Computed values

Task: estimate the r²SCAN result for Ga2ZnY3 (space group I4/mmm) (ordered I4/mmm structure with 56% unlike-atom pairs).
Answer: mean atomic volume 22.6 Å³/atom

Task: estimate the LDA result for WTiSi2 (space group Pmn21) (-2.4% biaxial strain in the (010) plane).
Answer: mean atomic volume 13.7 Å³/atom

Q: What does EAM (force field) give for Pt3Cu7 (space group Amm2)?
A: The mean atomic volume is 12.2 Å³/atom.

Task: estimate the optB88-vdW result for half-Heusler BiNiY (+2% isotropic strain within the (001) plane).
Answer: mean atomic volume 23.4 Å³/atom

Task: estimate the GGA-PBEsol result for CsS3Br (space group R3m).
Answer: mean atomic volume 32.6 Å³/atom

Q: What does GGA-PBEsol give for Mo3Ti (space group Immm)?
A: The mean atomic volume is 15.2 Å³/atom.

Experimentally, ZnTe (F-43m) has a volume of 28.22 Å³/atom (diffraction).
Q: What does SevenNet-0 (machine-learned potential) give for zinc-blende ZnTe?
A: The mean atomic volume is 29.6 Å³/atom.

Q: What does r²SCAN give for Pd2VTa5 (space group P-4m2)?
A: The mean atomic volume is 16.8 Å³/atom.

Task: estimate the vdW-DF2 result for AlCo2Ta2As (space group I-42d).
Answer: mean atomic volume 16.6 Å³/atom

Task: estimate the LDA result for W2CoPt2Si4 (space group P3m1).
Answer: mean atomic volume 15.3 Å³/atom

Q: What does HSE give for In2ZnMg3P2N8 (space group P1)?
A: The mean atomic volume is 11.8 Å³/atom.

Q: What does GGA-PBEsol give for BeSe2 (space group Pa-3) (at 2 GPa)?
A: The mean atomic volume is 16.4 Å³/atom.

Experimentally, C3H5ClN2O (P21/c) has a volume of 10.48 Å³/atom (173 K, diffraction).
Task: estimate the rVV10 result for C3H5ClN2O (space group P2_1/c).
Answer: mean atomic volume 10.3 Å³/atom

Q: What does SevenNet-0 (machine-learned potential) give for Rh3MnCa2 (space group R-3m)?
A: The mean atomic volume is 18.4 Å³/atom.

Task: estimate the GGA-PBEsol result for Sc6BC (space group P2/m) (+1.6% isotropic strain within the (001) plane).
Answer: mean atomic volume 20.2 Å³/atom

Task: estimate the r²SCAN result for Co3Ru2Si10 (space group R-3m) (under an applied pressure of 2.5 GPa).
Answer: mean atomic volume 13.2 Å³/atom